Benchmark for beta-BaAlF5

### Volume
| source | value | notes |
|---|---|---|
| r2SCAN | 13.54 Å³/atom | calculated |
| measured | 13.59 Å³/atom | diffraction |